{"formula": "Sc9HfZr2", "sg": "Immm", "xc": "vdW-DF-C09", "remark": "doubtful: it includes the strain energy of another functional's geometry", "formation energy [eV atom⁻¹]": 0.05}
{"formula": "RbLiS", "sg": "F-43m", "xc": "r2SCAN", "formation energy [eV atom⁻¹]": -1.02}
{"formula": "Cl₄Cs₂KRb", "sg": "P2/m", "xc": "PET-MAD-S 1.6+D3(BJ) (machine-learned potential)", "formation energy [eV atom⁻¹]": -2.31}
{"formula": "Al2Ga2N2PAs", "sg": "Fmm2", "xc": "r2SCAN", "formation energy [eV atom⁻¹]": -0.53}
{"formula": "AlCaHfPt₂", "sg": "I4̄m2", "xc": "PET-OMAD-S (machine-learned potential)", "formation energy [eV atom⁻¹]": -0.93}
{"formula": "Cu₃Ni₂P₆Pd", "sg": "R3̄", "xc": "mBEEF", "formation energy [eV atom⁻¹]": -0.09}
{"formula": "Al₄GeLa₂SiZn₂", "sg": "Amm2", "xc": "HSE06", "formation energy [eV atom⁻¹]": -0.49}
{"formula": "Rh₂SrZr", "sg": "P4/mmm", "xc": "r2SCAN", "formation energy [eV atom⁻¹]": -0.60}
{"formula": "Ca4Sc6O13", "sg": "I-43m", "xc": "TM", "formation energy [eV atom⁻¹]": -3.13}
{"formula": "Na₂O₂Sr", "sg": "P3̄m1", "xc": "r2SCAN", "formation energy [eV atom⁻¹]": -2.03}
{"formula": "Mg₂Si", "sg": "P4/nmm", "xc": "LAK", "formation energy [eV atom⁻¹]": 0.00, "experiment": "Mg2Si (Fm-3m): formation enthalpy -67 kJ/mol"}
{"formula": "C₂SiTi", "sg": "Pmc2₁", "xc": "vdW-DF3-opt2", "formation energy [eV atom⁻¹]": -0.18}
{"formula": "CHfZr₂", "sg": "Cmmm", "xc": "LAK", "remark": "doubtful: it includes the strain energy of another functional's geometry", "formation energy [eV atom⁻¹]": -0.45}
{"formula": "FeInMn₂", "sg": "P4/mmm", "xc": "r2SCAN", "remark": "doubtful: it relaxed to a cell whose proportions differ from the given one's by over 8%", "formation energy [eV atom⁻¹]": 0.06}
{"formula": "AlGaHf", "sg": "Imma", "xc": "SG4", "formation energy [eV atom⁻¹]": -0.48}
{"formula": "HSbSr₂", "sg": "P4/nmm", "xc": "PET-MAD-S 1.6 (machine-learned potential)", "formation energy [eV atom⁻¹]": -1.08}
{"formula": "Cd5Se2Te3", "sg": "R3m", "xc": "PBEsol", "formation energy [eV atom⁻¹]": -0.44}
{"formula": "CsSbO2", "sg": "C2/c", "xc": "PBEsol", "formation energy [eV atom⁻¹]": -1.54}
{"formula": "Mo₄Ru", "sg": "I4/m", "xc": "rev-vdW-DF2", "remark": "doubtful: it includes the strain energy of another functional's geometry", "formation energy [eV atom⁻¹]": 0.10}
{"formula": "AgGeO₄Sc", "sg": "I4̄", "xc": "PBEsol", "formation energy [eV atom⁻¹]": -1.90}
{"formula": "AgGaO₅S", "sg": "C2/c", "xc": "PBEsol", "formation energy [eV atom⁻¹]": -1.27}
{"formula": "Sn6SiS2O6", "sg": "R3m", "xc": "rVV10", "formation energy [eV atom⁻¹]": -1.40}
{"formula": "Cl₂HgO₂Pb₂", "sg": "C2/m", "xc": "r2SCAN", "formation energy [eV atom⁻¹]": -1.17}
{"formula": "Ge₂Rh₃Sc₃Si", "sg": "P6̄2m", "xc": "LDA", "remark": "doubtful: it includes the strain energy of another functional's geometry", "formation energy [eV atom⁻¹]": -1.11}
{"formula": "AgNi₂Sn₂", "sg": "P3m1", "xc": "PBEsol", "formation energy [eV atom⁻¹]": -0.19}
{"formula": "InSbSn₂", "sg": "R3m", "xc": "optB88-vdW", "remark": "doubtful: it includes the strain energy of another functional's geometry", "formation energy [eV atom⁻¹]": 0.13}
{"formula": "LiZrRhSn", "sg": "F-43m", "xc": "BEEF-vdW", "formation energy [eV atom⁻¹]": -0.73}
{"formula": "CCdHfSc₂", "sg": "P4/mmm", "xc": "r2SCAN", "formation energy [eV atom⁻¹]": -0.59}
{"formula": "I₂KO₆Rb", "sg": "Pm", "xc": "mBEEF", "formation energy [eV atom⁻¹]": -1.18}
{"formula": "CoIr₃Nb₂", "sg": "R3̄m", "xc": "AM05", "formation energy [eV atom⁻¹]": -0.28}
{"formula": "AlNTiV", "sg": "P6̄m2", "xc": "PBEsol", "formation energy [eV atom⁻¹]": -1.09}
{"formula": "CoF₆Lu", "sg": "R3̄", "xc": "PBEsol", "formation energy [eV atom⁻¹]": -2.83}